Computed values

With rigid-ion Morse (force field), we obtain for Mn2ZrTiO6 (space group R3) a volume per atom of 12 Å³/atom. With PBEsol, we obtain for ZnSiSb2 (space group P4/mmm, #123) a volume per atom of 21 Å³/atom. Calculations on Ni2AuIn3 (space group Cmmm, #65) with LDA yield a volume per atom of 18 Å³/atom. Calculations on Cd7SSe2Te4 (space group Cm, #8) with Stillinger-Weber (force field) yield a volume per atom of 31 Å³/atom. Calculations on ScBa2NbO6 (space group P4/mmm, #123) ((001) plane strained biaxially by -0.8%) with LDA yield a volume per atom of 13 Å³/atom. Calculations on Rb2Co3SnF12 (space group R-3m) with PBE+U yield a volume per atom of 17 Å³/atom. Calculations on rubidium auride (space group Pm-3m, #221) with MACE-MPA-0 (machine-learned potential) yield a volume per atom of 36 Å³/atom. Measurements on it find a volume of 34.64 Å³/atom (diffraction). With WC, we obtain for TiCoNi2Al4 (space group Pm, #6) a volume per atom of 14 Å³/atom. Calculations on TiPtS2Se2 (space group P3m1, #156) with rev-vdW-DF2 yield a volume per atom of 21 Å³/atom. With PET-OMat-S (machine-learned potential), we obtain for Hf3ScTi4Si8 (space group Pm) a volume per atom of 16 Å³/atom. Calculations on HfNb4C5 (space group R-3m, #166) ((0001) plane strained biaxially by -1.2%) with PBE yield a volume per atom of 11 Å³/atom. With PET-MAD-S 1.6 (machine-learned potential), we obtain for GaAl2PAs2 (space group P3m1, #156) a volume per atom of 22 Å³/atom. With PW91, we obtain for L12 AuCu3 (space group Pm-3m, #221) (P = 12 GPa) a volume per atom of 13 Å³/atom. When AuCu3 (Pm-3m) at ambient pressure is measured, the volume is 13.08 Å³/atom (diffraction). Calculations on Y3ScSi6N8O6 (space group Cm) (-0.5% uniaxial strain along [100]) with SevenNet-0 (machine-learned potential) yield a volume per atom of 12 Å³/atom. With revPBE+D3(BJ), we obtain for InAlO3 (space group R32, #155) a volume per atom of 11 Å³/atom. With r2SCAN, we obtain for TiNbMo4 (space group P2/m) (at 3 GPa) a volume per atom of 16 Å³/atom. Calculations on lanthanum oxytelluride (space group I4/mmm, #139) with PBE yield a volume per atom of 23 Å³/atom. In the lab, La2O2Te (I4/mmm) shows a volume of 22.26 Å³/atom (diffraction). With LDA, we obtain for omeiite (OsAs2) (space group Pnnm, #58) ((010) plane strained biaxially by +1.5%) a volume per atom of 17 Å³/atom. In the lab, unstrained OsAs2 (Pnnm) shows a volume of 16.66 Å³/atom (298 K, diffraction). With optB88-vdW, we obtain for AgKTa2S6 (space group Cmmm, #65) a volume per atom of 21 Å³/atom. Calculations on TiHfCN (space group P4/mmm, #123) ((001) plane strained biaxially by -2%) with MS2 yield a volume per atom of 11 Å³/atom. Calculations on palladium(II) selenide (space group P42/m, #84) ((001) plane strained biaxially by -3%) with PET-OMAD-S (machine-learned potential) yield a volume per atom of 19 Å³/atom. Experimentally, unstrained PdSe (P42/mbc) has a volume of 19.50 Å³/atom (153 K, diffraction). Calculations on SnSi2O6 (space group C222, #21) with r2SCAN+rVV10 yield a volume per atom of 16 Å³/atom. Calculations on tetragonal germanium dioxide (starting from the rutile prototype) with PBEsol yield a volume per atom of 9 Å³/atom. As measured, GeO2 (P42/mnm) has a volume of 9.21 Å³/atom (diffraction). Calculations on GaBN2 (space group P3m1, #156) ((0001) plane strained biaxially by +0.8%) with PBEsol yield a volume per atom of 9 Å³/atom.